First-principles data

Formula; Space group; System; Functional; Remark; Result; experimental value
ErTiGe; P4/nmm, tetragonal; -; HSE06; -; "density of states within about 0.2 eV of the Fermi energy 1.256 states/eV per atom; spin polarisation near the Fermi level -84.71 %; largest on-site spin moment 2.509 μ_B"; ordered moment 8.6 μB (for Er, give or take 0.2, at 2 K, by neutron diffraction, on a powder)
NiCu2Al2; -; (0001) slab, about 10 Å thick, orientation given in the ordered crystal's axes, with magnesium in place of the outermost aluminum; WC; -; density of states within about 0.2 eV of the Fermi energy 0.621 states/eV per atom; -
Ag5BiTe6 (010) surface; C2/m, monoclinic; film thickness 12.4 Å; r²SCAN+SOC; -; density of states within about 0.2 eV of the Fermi energy 0.585 states/eV per atom; -
GeSiCSn (100) surface; Pmm2, orthorhombic; film thickness 5.4 Å; HSE06; -; density of states within about 0.2 eV of the Fermi energy 0.339 states/eV per atom; -
MgFe6Ge6 (10-11) surface; P6/mmm, hexagonal; film thickness 11.3 Å; PBEsol; -; "density of states within about 0.2 eV of the Fermi energy 0.768 states/eV per atom; spin polarisation near the Fermi level -28.80 %; largest on-site spin moment 1.807 μ_B"; -
IrCo; P-6m2; (11-20) surface, 6.6 Å film; HISS; -; "density of states within about 0.2 eV of the Fermi energy 0.258 states/eV per atom; spin polarisation near the Fermi level 19.29 %; largest on-site spin moment 2.373 μ_B"; -
BaCaCu2Si2; P-3m1; (11-20) surface, 6.1 Å film; LDA; -; density of states within about 0.2 eV of the Fermi energy 0.782 states/eV per atom; -
MgZrPd2 (110) surface; Fm-3m, cubic; film thickness 11.4 Å; r²SCAN+D3(BJ)-ATM; -; density of states within about 0.2 eV of the Fermi energy 0.680 states/eV per atom; -
Rh2Pd; I4/mmm, tetragonal; -; BLYP; -; "density of states within about 0.2 eV of the Fermi energy 1.808 states/eV per atom; mean Fermi speed 3.295 10⁵ m/s"; -
Hf2WTiO8; Imm2; (100) surface, 10.0 Å film; r2SCAN; -; density of states within about 0.2 eV of the Fermi energy 0.170 states/eV per atom; -
PtAg2 (001) surface; P2/m, monoclinic; film thickness 12.3 Å; MS-B86bl; -; density of states within about 0.2 eV of the Fermi energy 0.407 states/eV per atom; -
Ni4ZnO5; -; (001) slab, thickness ≈ 7 Å, indexed as {110} in the underlying cubic cell; PBEsol+SOC; not the ground state; "density of states within about 0.2 eV of the Fermi energy 0.670 states/eV per atom; largest on-site spin moment 1.283 μ_B; maximum magnitude of the site-projected orbital moment 0.168 μ_B"; -
TaAlSi (0001) surface; P3212, trigonal; film thickness 6.7 Å; MS-B86bl; -; density of states within about 0.2 eV of the Fermi energy 0.647 states/eV per atom; -
LaCoPdP2; -; (110) slab, approximately 8 Å in thickness, {100}-oriented with respect to the parent tetragonal axes; HISS; -; density of states within about 0.2 eV of the Fermi energy 0.403 states/eV per atom; -
Pu2Ni2Sn (100) surface; P4/mbm, tetragonal; film thickness 10.6 Å; PBEsol; not the ground state; "density of states within about 0.2 eV of the Fermi energy 3.300 states/eV per atom; spin polarisation near the Fermi level 86.61 %; largest on-site spin moment 4.960 μ_B"; -
ScZrBi; -; (001) slab, thickness: approx. 8 Å, indexing: ordered cell; optB88-vdW; -; density of states within about 0.2 eV of the Fermi energy 0.963 states/eV per atom; -